Calculated properties

Calculations on Mo4SSe3Te4 (P3m1, #156) ((0001)-plane biaxial strain: +0.8%) with LDA yield an average volume per atom of 22.0 Å³ per atom. With LDA, we obtain for hafnium silicate (F-43m, #216) an average volume per atom of 22.8 Å³ per atom. Measurements on HfSiO4 (I41/amd) find a volume of 10.73 Å³/atom (diffraction). With PBEsol, we obtain for MoO4Ta (P21/c, #14) an average volume per atom of 10.6 Å³ per atom. Calculations on cubic potassium bismuthide with r2SCAN yield an average volume per atom of 39.9 Å³ per atom. When K3Bi (P63/mmc) is measured, the volume is 45.17 Å³/atom (diffraction). With MACE-MPA-0 (machine-learned potential), we obtain for Co3GeHf3Si2 (P-6, #174) an average volume per atom of 14.8 Å³ per atom. Calculations on RuCoPtAg (Pmmm) with PBEsol yield an average volume per atom of 14.0 Å³ per atom. Calculations on Sc3C2F (P-3m1) (P-3m1 order with 33% unlike pairs) with SevenNet-l3i5 (machine-learned potential) yield an average volume per atom of 13.4 Å³ per atom. With SevenNet-l3i5 (machine-learned potential), we obtain for monoclinic hafnium oxide (P21/c, #14) (P = 12 GPa) an average volume per atom of 10.9 Å³ per atom. In experiments on HfO2 (P21/c) at ambient pressure, the volume is 11.53 Å³/atom (diffraction). Calculations on GaInPSb (Pmm2, #25) ((001)-plane biaxial strain: +1%) with r2SCAN yield an average volume per atom of 27.5 Å³ per atom. With PBE, we obtain for HgMgPb3Te5 (R3m, #160) (P = 6 GPa) an average volume per atom of 28.9 Å³ per atom. With PBEsol, we obtain for Ba2ScNbO6 (P4/mmm) (+1% uniaxial strain along [110]) an average volume per atom of 13.9 Å³ per atom. Calculations on InO4Sb3Se2 (Amm2, #38) (P = 16 GPa) with PBE yield an average volume per atom of 15.3 Å³ per atom.